Q: What does CHGNet 0.3.0 (machine-learned potential) give for In2AlAs2Sb (space group Imm2) (-2% uniaxial strain along [001])?
A: The lowest optical phonon at the zone centre (negative if imaginary) is 20.08 cm⁻¹.

Q: What does rigid-ion Morse (force field) give for SrAl<sub>2</sub>TiO<sub>6</sub> (space group I-42m) (remark: doubtful: it relaxed to a cell whose proportions differ from the given one's by over 8%)?
A: The lowest optical phonon at the zone centre (negative if imaginary) is -146.1 cm⁻¹.

Q: What does DFT (PBEsol) give for B1 zirconium nitride (under uniaxial strain of +1.5% in the [001] direction)?
A: The lowest optical phonon at the zone centre (negative if imaginary) is 459.5 cm⁻¹.

Task: estimate the DFT (PBE) result for SnGeSi2O8 (space group Pmmm).
Answer: lattice constant a 2.884 Å, lattice constant b 6.333 Å, lattice constant c 6.346 Å, density 5.380 g/cm³ and mean distance to the nearest neighbour 1.858 Å

Q: What does DFT (PBEsol) give for cuprous chromite (space group C2/m) ((001) biaxial strain, ε<sub>∥</sub> = +1%, ε<sub>⊥</sub> = 0)?
A: The largest spin moment on one atom is 2.689 μB, the energy relative to the unstrained cell is 1.549 meV/atom and the mean in-plane stress, positive in tension is 2.796 GPa.
In the lab, CuCrO2 (R-3m) shows an ordered moment of 2.8 μB (for Cr, give or take 0.2, the largest moment of an elliptical helix, at 5 K, by neutron diffraction, on a single crystal).

Task: estimate the PET-OMAD-S (machine-learned potential) result for Sr<sub>6</sub>N<sub>2</sub>BiAs (space group Fm-3m).
Answer: volume 26.6 Å³/atom

Q: What does PBE+D3(BJ) give for LiH4BiO4 (space group P2/m)?
A: The density is 4.801 g/cm³, the mean distance to the nearest neighbour is 1.226 Å, the lattice constant a is 4.654 Å, the lattice constant b is 3.625 Å, the lattice constant c is 5.824 Å and the β of the conventional cell is 91.39 °.

Q: What does Stillinger-Weber (force field) give for Cd<sub>2</sub>SeTe (space group R3m)?
A: The lowest optical phonon at the zone centre (negative if imaginary) is 62.64 cm⁻¹.

Q: What does MACE-MPA-0 (machine-learned potential) give for Sn4SSeTe2 (space group P2/m, monoclinic)?
A: The volume is 29.5 Å³/atom.

Q: What does PET-OMat-S (machine-learned potential) give for Fe<sub>2</sub>PBr (space group R-3m)?
A: The volume is 15.6 Å³/atom.

Q: What does DFT (PBEsol) give for HoRu2Ge2 (space group I4/mmm)?
A: The net moment is 0.74 μB/atom.

Q: What does DFT (PBE) give for Pb<sub>2</sub>SnTiO<sub>6</sub> (space group P4mm) (ε = +2.4% along [110], all other strain components zero)?
A: The calculated smallest direct gap is 1.944 eV.

Task: estimate the r2SCAN meta-GGA result for Mg<sub>2</sub>Zn<sub>3</sub>O<sub>5</sub> (space group Imm2) (remark: doubtful: it includes the strain energy of another functional's geometry).
Answer: energy of formation -2.16 eV/atom

Task: estimate the DFT (PBEsol) result for SnSi5C6 (space group P3m1).
Answer: volume 11.2 Å³/atom

Task: estimate the PBE0 result for InGa3As4 (space group P-4m2).
Answer: calculated band gap 1.69 eV
When In0.25Ga0.75As (alloy, F-43m) is measured, the band gap is 1.18 eV (film, strained on GaAs, optical measurement).

Task: estimate the SevenNet-l3i5 (machine-learned potential) result for MgTiInC (space group P-6m2).
Answer: shear modulus (Hill average) 28.36 GPa, Young's modulus (Hill average) 75.02 GPa, elastic constant C11 153.5 GPa, elastic constant C12 60.77 GPa, elastic constant C13 30.30 GPa and elastic constant C33 105.2 GPa

Task: estimate the DFT (PBEsol) result for Co3Pt2Ni3 (space group P-4m2).
Answer: net moment 1.00 μB/atom

Q: What does DFT-LDA give for RuBNP (space group P-6m2) (remark: doubtful: it relaxed to a cell whose proportions differ from the given one's by over 8%)?
A: The density of states within about 0.2 eV of the Fermi level is 0.645 states/eV per atom and the mean Fermi velocity is 3.485 10⁵ m/s.

Task: estimate the HSE06@PBE result for Sn<sub>2</sub>GeSiO<sub>8</sub> (space group Pmmm) (ε = +1.6% along [100], all other strain components zero).
Answer: calculated smallest direct gap 2.463 eV

Task: estimate the DFT (PBE) result for wurtzite indium antimonide (remark: doubtful).
Answer: elastic constant C44 15.22 GPa, Poisson's ratio (Hill average) 0.291, Vickers hardness (empirical estimate) 2.715 GPa, longitudinal speed of sound in a polycrystal 3.359 km/s, transverse speed of sound in a polycrystal 1.825 km/s and elastic Debye temperature 182.9 K
When InSb (F-43m) is measured, the longitudinal speed of sound is 3.66 km/s (298 K) and the transverse speed of sound is 1.91 km/s (293 K). When InSb (sphalerite, F-43m) is measured, the Poisson's ratio is 0.27 and the Debye temperature is 204 K (300 K). When InSb (zinc blende, F-43m) is measured, the microindentation hardness is 225 kgf/mm² (20 g load, PMT-3 microhardness tester).

Q: What does PBE+U+D3(BJ) give for Zr3TiS8 (space group Pmm2) (remark: doubtful: it relaxed to a cell whose proportions differ from the given one's by over 8%)?
A: The calculated band gap is 1.18 eV.

Task: estimate the SevenNet-l3i5 (machine-learned potential) result for HfMoN (space group P3m1).
Answer: shear modulus (Hill average) 77.01 GPa, Young's modulus (Hill average) 211.6 GPa, elastic constant C11 390.5 GPa, elastic constant C12 206.1 GPa, elastic constant C13 243.3 GPa and elastic constant C33 350.4 GPa

Q: What does DFT (PBEsol) give for β-lithium aluminide?
A: The lowest optical phonon at the zone centre (negative if imaginary) is 272.7 cm⁻¹.

Task: estimate the DFT-LDA result for Li<sub>2</sub>TaVO<sub>6</sub> (space group C2/m).
Answer: density 5.357 g/cm³, mean distance to the nearest neighbour 1.898 Å, lattice constant a 4.850 Å, lattice constant b 9.241 Å, lattice constant c 9.696 Å and β of the conventional cell 102.8 °

Q: What does r2SCAN meta-GGA give for BiCrS2Br2 (space group Pmm2) (+3.6% uniaxial strain along [010])?
A: The density of states within about 0.2 eV of the Fermi level is 0.229 states/eV per atom, the spin polarisation near the Fermi level is 96.44 % and the largest spin moment on one atom is 3.224 μB.

Task: estimate the r2SCAN meta-GGA result for La<sub>2</sub>Ag<sub>3</sub>Cu<sub>3</sub>Al<sub>4</sub> (space group Amm2).
Answer: volume 18.5 Å³/atom

Task: estimate the MACE-MPA-0 (machine-learned potential) result for TaNbN<sub>2</sub> (space group Pmm2).
Answer: bulk modulus 410 GPa

Q: What does DFT (PBE) give for Mo2CoNiP2 (space group P-62m) (-0.5% biaxial strain in the (0001) plane)?
A: The lattice constant a is 5.779 Å, the lattice constant c is 7.597 Å, the density is 8.422 g/cm³, the mean distance to the nearest neighbour is 2.276 Å, the shortest distance from P to its first shell of neighbours is 2.182 Å and the longest distance from P to its first shell of neighbours is 2.434 Å.

Q: What does DFT-LDA give for HgBa<sub>2</sub>CuO<sub>4</sub> (space group P4/mmm)?
A: The lowest optical phonon at the zone centre (negative if imaginary) is 62.11 cm⁻¹.

Q: What does r2SCAN meta-GGA give for Sr<sub>2</sub>MnCoO<sub>6</sub> (space group Fm-3m)?
A: The density of states within about 0.2 eV of the Fermi level is 0.450 states/eV per atom, the spin polarisation near the Fermi level is -46.63 % and the largest spin moment on one atom is 2.998 μB.

Q: What does SevenNet-l3i5 (machine-learned potential) give for HfVN2 (space group Pmmn) (Pmm2 order with 50% unlike pairs)?
A: The volume is 10.4 Å³/atom.

Q: What does DFT (PBE) give for CuPt-ordered InGaP<sub>2</sub> (-2% equibiaxial strain in (0001))?
A: The strain normal to the (0001) plane is 1.001 %.